Calculated properties

Zn₂Cu (P4/nmm, #129) by r2SCAN meta-GGA -> lattice parameter a 2.809 angstrom, c-axis length 9.961 angstrom, crystal density 8.208 g/cm³, mean nearest-neighbour distance 2.557 angstrom, distance from copper to the closest atom in its first coordination shell 2.481 angstrom, largest Cu–ligand distance in the first coordination shell 2.809 angstrom; vs experimental value: Zn2Cu (danbaite, cubic): density = 7.36 g/cm³ (calculated from cell, X-ray)
Au2SiTe3 (Cmc21) by HSE06+D3 -> theoretical bandgap 1.66 eV
RuRhNiAl₃ (P4mm, #99) by r2SCAN meta-GGA -> crystal density 7.442 g/cm³, mean nearest-neighbour distance 2.530 angstrom, lattice parameter a 2.978 angstrom, c-axis length 8.646 angstrom, average distance from the Rh site to its 14 nearest neighbors 2.744 angstrom
CsCaCl3 (P4/mbm) by DFT-LDA -> volume per atom 28.8 A^3/atom
Hf2S3Se (Pm) by r2SCAN+rVV10 -> lattice parameter a 5.987 angstrom, b-axis length 3.660 angstrom, c-axis length 6.337 angstrom, crystal density 6.363 g/cm³, mean nearest-neighbour distance 2.560 angstrom, conventional unit-cell parameter β 90.13 degrees
HfGeO₄ (I4₁/a, #88) by HISS -> volume per atom 10.2 A^3/atom; vs experimental value: volume = 10.34 Å³/atom (diffraction)
BaSnF₆ (Fm3̄m, #225), +0.8% isotropic strain within the (001) plane by PBEsol+D3 -> minimum optical phonon frequency ω_min at the Γ point (imaginary modes negative) -35.36 cm^-1
BaPdTe₂ (I4̄m2, #119) by r2SCAN meta-GGA -> Debye temperature (elastic) 187.1 K
zincblende BP, under uniaxial strain of -2.4% in the [001] direction by DFT (PBEsol) (remark: without LO-TO splitting) -> highest Γ-point phonon frequency 822 cm^-1; vs experimental value: unstrained BP (zinc blende, F-43m): highest zone-centre phonon = 794 cm⁻¹ (300 K, Raman scattering)
SrCu₂O₃ (Cmmm, #65), at 15 GPa by r2SCAN meta-GGA -> near-Fermi-level density of states (DOS, window half-width ≈ 0.4 eV) 0.287 states/eV per atom, largest normal-mode wavenumber at the simulation cell's Brillouin-zone center 668.2 cm^-1
BaSr₂Zn₃O₆ (C2, #5), at 6 GPa by HSE06 hybrid DFT -> theoretical minimum direct band gap 4.124 eV
Ni₃Sn₄ (C2/m, #12), at 15 GPa by r2SCAN meta-GGA -> minimum optical phonon frequency ω_min at the Γ point (imaginary modes negative) 110.6 cm^-1
ordered CsCaSb₀.₂₅P₀.₂₅As₀.₅ (I4mm, #107) by PET-MAD-S 1.6 (machine-learned potential) -> vt (polycrystal) 1.815 km/s, Debye temperature (elastic) 178.3 K
Cs₃AsS₃ (R3m, #160) by DFT (PBEsol) -> elastic stiffness coefficient c13 12.62 GPa, elastic stiffness coefficient c33 43.80 GPa, elastic stiffness coefficient c44 7.68 GPa, Poisson's ratio νH in the Hill approximation 0.298, aggregate compressional wave velocity VP 2.352 km/s, vt (polycrystal) 1.262 km/s
LaSn (P21/m) by SevenNet-l3i5 (machine-learned potential) -> volume per atom 32.5 A^3/atom
GaAl₂As₂Sb (I4̄m2, #119), at 1.5 GPa by DFT (PBEsol) -> theoretical minimum direct band gap 1.012 eV